DFT results

WC run on GaAl3Sb2As2 (Pmm2) finished: hole effective mass (harmonic mean over directions) = 0.157 m_0, highest Γ-point phonon frequency of the simulation cell = 348.1 1/cm, ΔE_mix vs. Pmm2 GaAl3As4 and Pmm2 GaAl3Sb4 = 30.74 meV per atom
DFT (LDA) run on Mg3Y3ZnSi2 (P-62m) finished: average DOS within approximately ±0.2 eV of the Fermi level = 0.516 states/eV per atom
DFT-PBEsol run on RbLiS (P4/nmm) finished: V/N = 23.0 Å³ per atom; vs expt.: volume 23.67 Å³/atom (diffraction)
hybrid DFT (HSE06) run on BaBiO2Cl (Cmcm) finished: calculated E_gap = 4.35 eV; vs expt.: band gap 3.71 eV (powder, UV-vis diffuse reflectance)
r²SCAN-L run on Hf2AgIn (P4/mmm) finished: average DOS within approximately ±0.2 eV of the Fermi level = 0.778 states/eV per atom, ⟨v_F⟩ = 3.858 10⁵ m/s
rVV10 run on InSiTe2S (C2), at 0.5 GPa (remark: without LO-TO splitting) finished: highest optical phonon frequency at Γ = 499 1/cm
hybrid DFT (HSE06) run on TaNiSi (P-6m2) (remark: doubtful: it includes the strain energy of another functional's geometry) finished: ΔE_f = -0.59 eV/atom
DFT-PBEsol run on cubic nickel diphosphide (Pa-3) finished: v_L (polycrystal) = 7.736 km s⁻¹, shear sound speed (polycrystalline) = 4.535 km s⁻¹, Θ_D (elastic) = 635.0 K
r²SCAN+D3(BJ) run on GaS (R-3m) finished: a = 3.587 angstrom, c lattice constant = 23.24 angstrom, crystallographic density D_x = 3.916 g/cm^3, mean distance to the closest neighbouring atom = 2.328 angstrom; vs expt.: a = 3.605, c = 23.45 Å (3-layer polytype, powder X-ray diffraction); GaS (hexagonal (lamellar), P63/mmc): density 3.86 g/cm³
hybrid DFT (HSE06) run on PdZnAs (F-43m) finished: average DOS within approximately ±0.4 eV of the Fermi level = 0.297 states/eV per atom
SevenNet-0+D3(BJ) (machine-learned potential) run on pyrophyllite dehydroxylate (Al2Si4O11), +2.25% biaxial strain in the (001) plane, other dimensions held finished: minimum optical phonon frequency ω_min at the Γ point (imaginary modes negative) = 83.03 1/cm
DFT (r2SCAN) run on wurtzite-derived beryllium silicon nitride finished: first-shell Be bond distance (max.) = 1.780 angstrom
DFT (r2SCAN) run on LaFe2Ge2 (I4/mmm), +1.6% uniaxial strain along [100] (remark: without LO-TO splitting) finished: highest optical phonon frequency at Γ = 316 1/cm
r²SCAN+SOC run on CuCd2GaSe4 (I-42m) (remark: doubtful: it includes the strain energy of another functional's geometry) finished: ΔE_f = -0.65 eV/atom
DFT (r2SCAN) run on NbZn2Al (P4/mmm) finished: minimum optical phonon frequency ω_min at the Γ point (imaginary modes negative) = 158.5 1/cm
DFT (r2SCAN) run on InAlPSb (R3m), on the lattice of InGaPSb finished: minimum optical phonon frequency ω_min at the Γ point (imaginary modes negative) = 32.94 1/cm